First-principles data

[r²SCAN] rhombohedral InAlO3 [R3m], +0.5% strain applied along the [11-20] axis: average volume per atom = 10.9 Å³ per atom
[LDA] Cd2Si2P3As [C2]: average volume per atom = 21.0 Å³ per atom
[BLYP] tetragonal potassium peroxide (KO) [P42/mnm]: average volume per atom = 23.4 Å³ per atom [lab value: KO (Cmce): volume = 19.10 Å³/atom (diffraction)]
[LDA] cubic cobalt mononitride (CoN) [F-43m]: average volume per atom = 9.0 Å³ per atom